| Compound | Space group | Functional | Result | experiment |
|---|---|---|---|---|
| Cd₃BeS₄ | Pmn2₁, No. 31 | HSE06 | calculated minimum direct energy gap 2.79 eV | - |
| Y₃SbO₇ | Cmcm, No. 63 | HSE06 | calculated minimum direct energy gap 5.24 eV; density 5.76 g/cm3; formation energy with respect to competing phases -49 meV per atom | - |
| NaLiTe | Pnma | r2SCAN | calculated minimum direct energy gap 3.10 eV | - |
| Ba₂SnS₃F₂ | Pnma, No. 62 | HSE06 | calculated minimum direct energy gap 3.46 eV | - |
| LuBiO₄ | P4/nbm, No. 125 | HSE06 | calculated minimum direct energy gap 2.36 eV; density 9.84 g/cm3; formation energy with respect to competing phases 24 meV per atom | - |
| orthorhombic La2CoO4 | Cmce | HSE06 | calculated minimum direct energy gap 3.07 eV; calculated E_gap with SO coupling 3.05 eV | - |
| Cs₂Pd₃Se₄ | Fmmm, No. 69 | HSE06 | calculated minimum direct energy gap 2.20 eV; density 5.49 g/cm3; formation energy with respect to competing phases -114 meV per atom | - |
| orthorhombic ZnGeN2 | Pna21 | HSE06 | calculated minimum direct energy gap 3.21 eV | band gap = 3.4 eV (photoluminescence) |
| B4 MgS | - | HSE06 | calculated minimum direct energy gap 4.57 eV | - |
| vysotskite (PdS) | P4₂/m, No. 84 | HSE06 | calculated minimum direct energy gap 1.10 eV; density 6.68 g/cm3; formation energy with respect to competing phases 18 meV per atom | optical gap = 1.6 eV (at an unstated temperature), density = 6.7 g/cm³ (tetragonal, 298 K) |
| Ga2AlAsTe3 | Cm | HSE06 | calculated minimum direct energy gap 0.77 eV; calculated E_gap with SO coupling 0.67 eV; density 5.12 g/cm3; formation energy with respect to competing phases 33 meV per atom | - |
| lisiguangite (BiCuPtS₃) | - | HSE06 | calculated minimum direct energy gap 1.33 eV | - |